Simulation summary

At the hybrid DFT (HSE06) level, HfZr2N4 (space group I-42d) shows a calculated direct band gap of 1.64 eV and a calculated Eg^SOC of 1.59 eV.
At the hybrid DFT (HSE06) level, Cu2GaAlTe4 (space group I-4) shows a calculated direct band gap of 1.65 eV and a calculated Eg^SOC of 1.34 eV. Experimentally, Cu2GaAlTe4 (alloy, I-42d) has a band gap of 1.65 eV (film, optical absorption).
At the hybrid DFT (HSE06) level, Mg2SeS (space group R-3m) shows a calculated direct band gap of 3.73 eV.
At the hybrid DFT (HSE06) level, Gd2Ge2O7 (space group P1) shows a calculated direct band gap of 5.21 eV and a calculated Eg^SOC of 5.21 eV.
At the hybrid DFT (HSE06) level, Mo2O3 (space group R-3c) shows a calculated direct band gap of 0.39 eV and a density ρ of 7.42 g/cc.
According to hybrid DFT (HSE06), BiAuO2 (space group P21/m) has a calculated direct band gap of 2.67 eV, a calculated Eg^SOC of 1.74 eV, a density ρ of 10.18 g/cc and an E_compound − E_competing phases of 26 meV/atom.
At the hybrid DFT (HSE06) level, full-Heusler Na2TlSb shows a calculated direct band gap of 0.82 eV and a calculated Eg^SOC of 0.35 eV.
At the hybrid DFT (HSE06) level, As2SeS2 (space group R-3m) shows a calculated direct band gap of 1.35 eV.
At the hybrid DFT (HSE06) level, Cd4BeTe5 (space group I-4) shows a calculated direct band gap of 1.91 eV and a calculated Eg^SOC of 1.61 eV.
According to hybrid DFT (HSE06), Sr3CrN4 (space group Pbca) has a calculated direct band gap of 2.56 eV and a calculated Eg^SOC of 2.56 eV.
According to DFT (r2SCAN), Ga2GeTe (space group I-42d) has a calculated direct band gap of 0.69 eV.
At the r2SCAN+rVV10 level, TiGeO4 (space group Cmmm) shows a calculated direct band gap of 1.70 eV.
According to hybrid DFT (HSE06), ZnBe2Se3 (space group Cc) has a calculated direct band gap of 3.81 eV.
At the hybrid DFT (HSE06) level, EuB2O4 (space group Pbcn) shows a calculated direct band gap of 2.47 eV.
At the DFT (r2SCAN) level, AgCu2AsS4 (space group Pmn21) shows a calculated direct band gap of 0.47 eV.
At the hybrid DFT (HSE06) level, LiH5C3O4 (space group P21/c) shows a calculated direct band gap of 6.90 eV.
According to hybrid DFT (HSE06), HgZn2Se3 (space group Cc) has a calculated direct band gap of 1.43 eV and a calculated Eg^SOC of 1.30 eV.
According to hybrid DFT (HSE06), KSb2Se4 (space group P-1) has a calculated direct band gap of 2.01 eV.
According to HSEsol, Ge38Sb7NI8 (space group R3) has a calculated direct band gap of 1.44 eV, a calculated Eg^SOC of 1.32 eV, a density ρ of 6.26 g/cc and an E_compound − E_competing phases of 49 meV/atom.
According to hybrid DFT (HSE06), TmAl3(BO3)4 (space group R32) (remark: 4f levels left out) has a calculated direct band gap of 7.71 eV.
At the hybrid DFT (HSE06) level, Zn3V2TeO10 (space group P21/c) shows a calculated direct band gap of 4.27 eV.
At the hybrid DFT (HSE06) level, spinel Y2ZnSe4 shows a calculated direct band gap of 1.06 eV and a calculated Eg^SOC of 0.91 eV.
At the hybrid DFT (HSE06) level, CaV4O9 (space group P4/n) shows a calculated direct band gap of 3.98 eV.
At the hybrid DFT (HSE06) level, CaIn2I8 (space group C2/m) shows a calculated direct band gap of 2.65 eV.
At the hybrid DFT (HSE06) level, Ba2SnAs2 (space group P21/c) shows a calculated direct band gap of 0.84 eV and a calculated Eg^SOC of 0.81 eV.
At the hybrid DFT (HSE06) level, C3O6N8 (space group P21212) shows a calculated direct band gap of 3.95 eV.
According to DFT (r2SCAN), Ag2CdSnTe2Se2 (space group P1) has a calculated direct band gap of 0.34 eV.
According to hybrid DFT (HSE06), Nb3Sb2Te5 (space group P42/mnm) has a calculated direct band gap of 1.46 eV and a calculated Eg^SOC of 1.17 eV.
According to hybrid DFT (HSE06), Y3BiS6 (space group P21/m) has a calculated direct band gap of 2.66 eV and a calculated Eg^SOC of 2.04 eV.
At the hybrid DFT (HSE06) level, Cu2MgSiSe3S (space group Cm) shows a calculated direct band gap of 2.27 eV and a calculated Eg^SOC of 2.23 eV.
At the hybrid DFT (HSE06) level, post-perovskite CaSnO3 shows a calculated direct band gap of 4.32 eV and a calculated Eg^SOC of 4.32 eV. In the lab, CaSnO3 (Pnma) shows an optical gap of 4.44 eV (at an unstated temperature).
According to hybrid DFT (HSE06), Sr5La6Nb4O24 (space group I41/a) has a calculated direct band gap of 4.68 eV, a calculated Eg^SOC of 4.67 eV, a density ρ of 6.06 g/cc and an E_compound − E_competing phases of 23 meV/atom.